compound, symmetry, case, functional, remark, theoretical VBM–CBM gap [eV], lab value
SrMg2N2, P-3m1, +1.6% uniaxial strain along [11-20], HSE06@PBE, -, 2.91, -
tetragonal potassium tetrabromopalladate, "P4/mmm, #123", +1% [001] uniaxial strain, PBEsol0, -, 3.17, "unstrained K2PdBr4 (P4/mmm): optical gap 1.82 eV (single crystal, 8 K, optical absorption)"
wurtzite InN, P63mc, -, r2SCAN+D3(BJ), doubtful: the gap is so narrow that the bands may be crossed or inverted, 0.10, "band gap 0.69 eV (wurtzite, 0 K)"
rock salt tin antimonide, -, -, DFT-PBEsol, -, 0.00, "SnSb (phase not stated): band gap 0 eV (a metal, no gap)"